First-principles data

formula	symmetry	functional	result	experimental value
RuP2O6	C2/c	HSE06 hybrid DFT	computed direct band gap 3.65 eV; computed band gap with SOC 3.59 eV	-
3R-WS2	-	HSE06 hybrid DFT	computed direct band gap 2.30 eV	smallest direct gap = 2.06 eV (3R, 77 K, A exciton transition energy, exciton binding not added)
A-site-ordered perovskite Ti4Cu3CaO12	-	HSE06 hybrid DFT	computed direct band gap 3.32 eV	smallest direct gap = 2.2 eV (powder, optical absorption at room temperature)
HfCl2	R3m	HSE06 hybrid DFT	computed direct band gap 2.33 eV	-